Task: estimate the GGA-PBEsol result for ordered In0.75Ga0.25Se (Cmmm, no. 65) (+3% uniaxial strain along [001]).
Answer: average volume per atom 24 Å³/atom

Task: estimate the rev-vdW-DF2 result for GaInNSb (R3m).
Answer: average volume per atom 20 Å³/atom

Task: estimate the PET-OMAD-S (machine-learned potential) result for Ti2CN (R-3m, no. 166) (+3% biaxial strain in the (0001) plane).
Answer: average volume per atom 10 Å³/atom

Task: estimate the GGA-PBE result for HfNb2GeO8 (Cm, no. 8).
Answer: average volume per atom 14 Å³/atom

Task: estimate the PET-OMAD-S (machine-learned potential) result for Y3Sc2In3N8 (Cm, no. 8) (+1% biaxial strain in the (010) plane).
Answer: average volume per atom 13 Å³/atom

In experiments on unstrained NiSb2 (Pnnm), the volume is 19.00 Å³/atom (diffraction).
Q: What does PET-MAD-S 1.6 (machine-learned potential) give for marcasite-type nickel diantimonide (-1% biaxial strain in the (010) plane)?
A: The average volume per atom is 21 Å³/atom.

Q: What does GGA-PBEsol give for ordered Zn0.75Cd0.25Te (P6_3mc, no. 186)?
A: The average volume per atom is 29 Å³/atom.

Q: What does r²SCAN give for Zr7Co6 (R-3m, no. 166)?
A: The average volume per atom is 16 Å³/atom.

Experiment gives unstrained MgO (Fm-3m) a volume of 9.35 Å³/atom (300 K, diffraction).
Q: What does CHGNet 0.3.0 (machine-learned potential) give for rocksalt magnesia (+0.75% uniaxial strain along [110])?
A: The average volume per atom is 10 Å³/atom.

Task: estimate the GGA-PBEsol result for ordered Hf0.5Zr0.5O2 (Cmmm, no. 65) (-2% biaxial strain in the (001) plane).
Answer: average volume per atom 12 Å³/atom

Task: estimate the r²SCAN result for YSc4InN6 (Cm, no. 8) (+2% biaxial strain in the (100) plane).
Answer: average volume per atom 13 Å³/atom

Measurements on unstrained AgI (P6mm) find a volume of 34.45 Å³/atom (diffraction).
Task: estimate the PBE+D3 result for NaCl-type silver(I) iodide (+0.8% biaxial strain in the (001) plane).
Answer: average volume per atom 29 Å³/atom

Task: estimate the GGA-PBEsol result for LiAgCl2 (P4/mmm, no. 123).
Answer: average volume per atom 19 Å³/atom

Experiment gives AlN (P63mc) a volume of 10.43 Å³/atom (diffraction).
Q: What does GGA-PBE give for wurtzite aluminium nitride (P6_3mc, no. 186)?
A: The average volume per atom is 11 Å³/atom.

Experiment gives MgH2MoO5 (P-1) a volume of 11.79 Å³/atom (diffraction).
Q: What does GGA-PBE give for MgH2MoO5 (P-1)?
A: The average volume per atom is 12 Å³/atom.

Q: What does GGA-PBEsol give for Pb2TiSnO6 (I4mm, no. 107) (-2% uniaxial strain along [100])?
A: The average volume per atom is 13 Å³/atom.

Task: estimate the PBE+D3 result for germanium carbide (GeC) (R-3m, no. 166) (at 1.5 GPa).
Answer: average volume per atom 16 Å³/atom

Q: What does GGA-PBE give for ZrTiInN (P-6m2, no. 187) (-1.5% biaxial strain in the (0001) plane)?
A: The average volume per atom is 16 Å³/atom.

Task: estimate the CHGNet 0.3.0 (machine-learned potential) result for HfPt6Si6 (P6/mmm, no. 191) (at 10 GPa).
Answer: average volume per atom 15 Å³/atom

Q: What does PET-OMat-S+D3(BJ) (machine-learned potential) give for InAlPAs (Pmm2, no. 25)?
A: The average volume per atom is 24 Å³/atom.

Q: What does PET-OMAD-S (machine-learned potential) give for SnAs2S2Te2 (I-4m2)?
A: The average volume per atom is 24 Å³/atom.

Q: What does GFN1-xTB (tight binding) give for Ga3P2As (Cc, no. 9) (-3% biaxial strain in the (001) plane)?
A: The average volume per atom is 22 Å³/atom.

Q: What does GGA-PBEsol give for FeMg3S8 (R-3, no. 148)?
A: The average volume per atom is 17 Å³/atom.

Q: What does PET-MAD-S 1.6 (machine-learned potential) give for ordered Si0.5Ge0.5O2 (I4_1md, no. 109) (+1% uniaxial strain along [001])?
A: The average volume per atom is 9 Å³/atom.